crystal, symmetry, case, theory, remark, result, observed
orthorhombic Hg4STe2Se, "Pmm2, no. 25", -, MACE-MPA-0 (machine-learned potential), -, minimum optical phonon frequency ω_min at the Γ point (imaginary modes negative) 21.96 cm⁻¹, -
monoclinic ordered Ta0.2Nb0.8N, "C2/m, no. 12", pressurized to 10 GPa, MACE-MPA-0 (machine-learned potential), -, average volume per atom 11 Å3/atom, -
LiNbO3, C2/c, -, PBEsol, -, average volume per atom 12 Å3/atom, "LiNbO3 (R3c): volume 10.62 Å³/atom (293 K, diffraction)"
ZrTiO4, P2/c, -, PET-OMat-S (machine-learned potential), -, average volume per atom 13 Å3/atom, -
matlockite-type BaFI, "P4/nmm, no. 129", -, r²SCAN, -, minimum optical phonon frequency ω_min at the Γ point (imaginary modes negative) 65.12 cm⁻¹; mean high-frequency relative permittivity 3.468; long-wavelength refractive index n_∞ averaged over polarisation directions 1.862; refractive index difference n_e − n_o -0.042, -
rhombohedral cerium lead indium oxide CePbIn2O6, "R32, no. 155", -, r²SCAN+rVV10, -, hole conductivity effective mass (directional harmonic mean) 2.201 m0, -
trigonal titanium niobium carbide Ti3Nb5C4, "P3m1, no. 156", -, PBE, -, average volume per atom 14 Å3/atom, -
trigonal hafnium tantalum niobium carbide HfTaNbC3, "P3m1, no. 156", -, PBE, -, average volume per atom 12 Å3/atom, -
hexagonal B2NP, "P-6m2, no. 187", -, rev-vdW-DF2, -, bulk modulus B 93 GPa, -
trigonal ordered Sn0.125Si0.875C, "P3m1, no. 156", -, GFN1-xTB (tight binding), -, hole conductivity effective mass (directional harmonic mean) 1.723 m0, -
orthorhombic silver indium tin antimonide Ag5InSnSb, "Pmm2, no. 25", under biaxial strain of -3% in the (001) plane, LDA, -, DOS within ~0.2 eV of E_F 0.293 states/eV per atom; energy relative to the unstrained structure 5.124 meV atom⁻¹; average in-plane stress (tensile positive) -1.256 GPa, -
monoclinic titanium iridium nickel silicide TiIr2NiSi4, "Pm, no. 6", applied [100]–[010] shear of +1.12%, PET-OMat-S (machine-learned potential), -, energy relative to the unstrained structure 0.125 meV atom⁻¹; σ_shear 0.254 GPa, -
RuIrO4, P21/c, -3% biaxial strain in the (001) plane, PBEsol, -, average volume per atom 9 Å3/atom, -
Ti2W3Cu, C2, -, PBEsol, -, lattice parameter a 5.143 Å; b lattice parameter 8.061 Å; lattice parameter c 4.989 Å; ρ 12.87 g/cm^3; avg. NN distance r_NN 2.625 Å; lattice parameter β (conventional cell) 117.6 °, -
rhombohedral ZrVSiN, "R3m, no. 160", -, LDA, -, DOS within ~0.2 eV of E_F 0.623 states/eV per atom; mean carrier speed at the Fermi energy 3.306 10⁵ m/s, -
Zn3B2Ge3C2, P-6m2, -, PET-OMat-S (machine-learned potential), -, minimum optical phonon frequency ω_min at the Γ point (imaginary modes negative) -102.9 cm⁻¹, -
sinoite (Si2N2O), -, under biaxial strain of +2.4% in the (001) plane, PBEsol, -, lattice parameter a 9.145 Å; b lattice parameter 5.653 Å; lattice parameter c 4.826 Å; ρ 2.667 g/cm^3; avg. NN distance r_NN 1.683 Å; shortest Si nearest-neighbour distance 1.650 Å, "Si2N2O (Cmc21): a = 8.872, b = 5.492, c = 4.849 Å (diffraction, on the paper's own axes); unstrained Si2N2O (Cmc21): density 2.8 g/cm³ (theoretical (fully dense) density)"
monoclinic Sr2CrOF6, "Cc, no. 9", -, r²SCAN, -, maximum local spin moment 2.210 μ_B, -
rhombohedral lanthanum iron aluminum oxide La2FeAlO6, "R-3, no. 148", -, HSE06, not the ground state, calculated E_gap 3.7 eV, -
orthorhombic nickel cobalt boride NiCo2B, "Pnma, no. 62", under biaxial strain of +2.25% in the (001) plane, PET-OMat-S (machine-learned potential), -, average volume per atom 10 Å3/atom, -
cubic Ru-Ni-Pb compound RuNi2Pb, "Fm-3m, no. 225", -, MS2, -, DOS within ~0.2 eV of E_F 1.005 states/eV per atom; mean carrier speed at the Fermi energy 2.016 10⁵ m/s, -
orthorhombic calcium iridium oxide Ca2Ir2O5, "Pbam, no. 55", same cell size and shape as Ca2Co2O5, r²SCAN, -, calculated E_gap 0.0 eV, -
Ga3AlN4, P3m1, +1% uniaxial strain along [0001], PBE, -, static dielectric constant 10, -
Ag3AsSe3, R3c, at 4.5 GPa, r²SCAN, -, lattice parameter a 11.16 Å; lattice parameter c 8.279 Å; ρ 7.088 g/cm^3; avg. NN distance r_NN 2.473 Å; shortest Ag nearest-neighbour distance 2.541 Å; longest Ag bond length in the first coordination shell 2.803 Å, "Ag3AsSe3 (R3c) at ambient pressure: a = 11.299, c = 8.759 Å (diffraction)"